{"formula": "rutile TiO2", "sg": "P42/mnm", "xc": "r2SCAN meta-GGA", "lattice parameter a [angstrom]": 4.602, "lattice constant c [angstrom]": 2.961, "density [g/cc]": 4.230, "mean nearest-neighbour distance [angstrom]": 1.952, "Ti–neighbour distance averaged over the 6 closest atoms [angstrom]": 1.962, "experiment": "a = 4.593 Å (rutile), density 4.25 g/cm³ (rutile, from X-ray cell)"}
{"formula": "δ-TiCu", "xc": "r2SCAN meta-GGA", "lattice parameter a [angstrom]": 2.731, "lattice constant c [angstrom]": 3.760, "experiment": "a = 3.14, c = 2.856 Å (diffraction)"}
{"formula": "Rb2PtS2", "sg": "Immm, orthorhombic", "case": "substitutional Au impurity at the Pt site, doped with 14.3% gold", "xc": "DFT (PBE)", "lattice parameter a [angstrom]": 3.713, "lattice parameter b [angstrom]": 7.396, "lattice constant c [angstrom]": 10.01, "average of the 4 shortest interatomic distances from the doping site [angstrom]": 2.531, "relative change in volume per atom [%]": 0.998}
{"formula": "WSiC2", "sg": "P3m1, trigonal", "case": "substitutional Ga impurity at the Si site (site 2 of 2), 1-in-8 replacement", "xc": "DFT (PBE)", "lattice parameter a [angstrom]": 3.144, "lattice constant c [angstrom]": 11.08, "average of the 4 shortest interatomic distances from the doping site [angstrom]": 2.041, "relative change in volume per atom [%]": 1.273}
{"formula": "HfTi2NbN4", "sg": "P3m1, trigonal", "case": "substitutional Mo impurity at the Ti site (site 1 of 2), 1-in-8 replacement", "xc": "DFT (PBE)", "lattice parameter a [angstrom]": 2.999, "lattice constant c [angstrom]": 10.72, "average of the 6 shortest interatomic distances from the doping site [angstrom]": 2.159, "relative change in volume per atom [%]": 0.130}
{"formula": "B2 AuZn", "sg": "Pm-3m", "xc": "DFT (PBE)", "lattice parameter a [angstrom]": 3.187, "density [g/cc]": 13.46, "mean nearest-neighbour distance [angstrom]": 2.760, "Au–neighbour distance averaged over the 8 closest atoms [angstrom]": 2.760, "experiment": "a = 3.15 Å (β' cP2)"}
{"formula": "K5Sr2Sb3", "sg": "Fmmm", "xc": "DFT (PBE)", "lattice parameter a [angstrom]": 8.127, "lattice parameter b [angstrom]": 8.128, "lattice constant c [angstrom]": 25.89}
{"formula": "GaAlP2", "sg": "P3m1", "xc": "DFT-LDA", "lattice parameter a [angstrom]": 3.817, "lattice constant c [angstrom]": 12.57, "density [g/cc]": 3.322, "mean nearest-neighbour distance [angstrom]": 2.341, "minimum atomic pair distance r_min [angstrom]": 2.339}
{"formula": "ScGa2AlO6", "sg": "R3, rhombohedral", "case": "substitutional Sn impurity at the Al site, 1-in-4 replacement", "xc": "DFT (PBEsol)", "lattice parameter a [angstrom]": 5.080, "lattice constant c [angstrom]": 13.75, "average of the 6 shortest interatomic distances from the doping site [angstrom]": 2.130, "relative change in volume per atom [%]": 4.279}
{"formula": "C", "sg": "Fmmm, orthorhombic", "xc": "r2SCAN+rVV10", "lattice parameter a [angstrom]": 2.456, "lattice parameter b [angstrom]": 4.252, "lattice constant c [angstrom]": 6.679, "experiment": "a = 2.456, b = 4.254, c = 6.696 Å (diffraction, on the paper's own axes)"}
{"formula": "B20 FeSi", "case": "substitutional Mn impurity at the Fe site, 1-in-16 replacement", "xc": "r2SCAN meta-GGA", "remark": "doubtful: the cells may be in different spin or electronic states, so their differences needn't come from the stated change", "lattice parameter a [angstrom]": 4.446, "average of the 13 shortest interatomic distances from the doping site [angstrom]": 2.562, "relative change in volume per atom [%]": 2.820}
{"formula": "Ru3Rh", "sg": "P-6m2, hexagonal", "case": "with -0.5% equibiaxial strain applied parallel to (0001)", "xc": "DFT (PBE)", "lattice parameter a [angstrom]": 2.709, "lattice constant c [angstrom]": 8.655}
{"formula": "TiSiC2", "sg": "P63mc, hexagonal", "xc": "DFT (PBEsol)", "lattice parameter a [angstrom]": 3.226, "lattice constant c [angstrom]": 10.29, "density [g/cc]": 3.580, "mean nearest-neighbour distance [angstrom]": 1.916, "minimum atomic pair distance r_min [angstrom]": 1.880}
{"formula": "alpha-SnSe", "xc": "rev-vdW-DF2", "lattice parameter a [angstrom]": 11.72, "lattice parameter b [angstrom]": 4.209, "lattice constant c [angstrom]": 4.439, "density [g/cc]": 5.999, "mean nearest-neighbour distance [angstrom]": 2.777, "average spacing between adjacent layers [angstrom]": 5.858, "experiment": "a = 11.5, b = 4.1, c = 4.4 Å (orthorhombic, Pnma setting, powder X-ray diffraction, on the paper's own axes), density 6.18 g/cm³ (orthorhombic)"}
{"formula": "CuSe2", "sg": "Pa-3", "xc": "DFT (PBEsol)", "lattice parameter a [angstrom]": 6.049, "experiment": "a = 6.123 Å"}
{"formula": "ordered NiP0.5As0.5", "sg": "P-6m2, hexagonal", "xc": "DFT (PBEsol)", "lattice parameter a [angstrom]": 3.495, "lattice constant c [angstrom]": 4.907, "density [g/cc]": 7.145, "mean nearest-neighbour distance [angstrom]": 2.351, "minimum atomic pair distance r_min [angstrom]": 2.340}
{"formula": "nitratine (NaNO3)", "case": "substitutional Si impurity at the N site, doped with 12.5% silicon", "xc": "DFT (PBEsol)", "lattice parameter a [angstrom]": 5.155, "lattice constant c [angstrom]": 16.57, "average of the 3 shortest interatomic distances from the doping site [angstrom]": 1.573, "relative change in volume per atom [%]": 2.480}
{"formula": "ordered BiSbS1.5Te1.5", "case": "isolated sheet", "xc": "DFT (PBEsol)", "lattice parameter a [angstrom]": 4.107, "lattice parameter b [angstrom]": 7.107, "thickness between the outermost atoms [angstrom]": 7.208}
{"formula": "NbVC2", "sg": "R-3m", "xc": "DFT (PBEsol)", "lattice parameter a [angstrom]": 3.048, "lattice constant c [angstrom]": 14.77}
{"formula": "NbMoS2Se2", "sg": "P3m1, trigonal", "case": "substitutional Sb impurity at the Mo site, 1-in-4 replacement", "xc": "r2SCAN+D3(BJ)", "lattice parameter a [angstrom]": 3.399, "lattice constant c [angstrom]": 12.43, "average of the 6 shortest interatomic distances from the doping site [angstrom]": 2.631, "relative change in volume per atom [%]": 4.290}
{"formula": "Al5PAs4", "sg": "R3m", "xc": "DFT (PBEsol)", "lattice parameter a [angstrom]": 3.987, "lattice constant c [angstrom]": 48.83, "density [g/cc]": 3.450, "mean nearest-neighbour distance [angstrom]": 2.430, "minimum atomic pair distance r_min [angstrom]": 2.373}
{"formula": "YScInN3", "sg": "P3m1", "case": "Ga substituting for In, 1 in 4", "xc": "r2SCAN meta-GGA", "lattice parameter a [angstrom]": 3.320, "lattice constant c [angstrom]": 7.954, "average of the 6 shortest interatomic distances from the doping site [angstrom]": 2.269, "relative change in volume per atom [%]": -1.971}
{"formula": "Hf2S2SeTe", "sg": "P3m1", "case": "Zr substituting for Hf (6-fold site), 1 in 8", "xc": "r2SCAN+D3(BJ)", "lattice parameter a [angstrom]": 3.741, "lattice constant c [angstrom]": 12.43, "average of the 6 shortest interatomic distances from the doping site [angstrom]": 2.637, "relative change in volume per atom [%]": 0.085}
{"formula": "cubic perovskite SrSnO3", "xc": "DFT (PBE)", "lattice parameter a [angstrom]": 4.108, "density [g/cc]": 6.091, "mean nearest-neighbour distance [angstrom]": 2.224, "Sr–neighbour distance averaged over the 12 closest atoms [angstrom]": 2.905, "experiment": "SrSnO3 (perovskite, Pnma): density 6.434 g/cm³ (from unit-cell volume)"}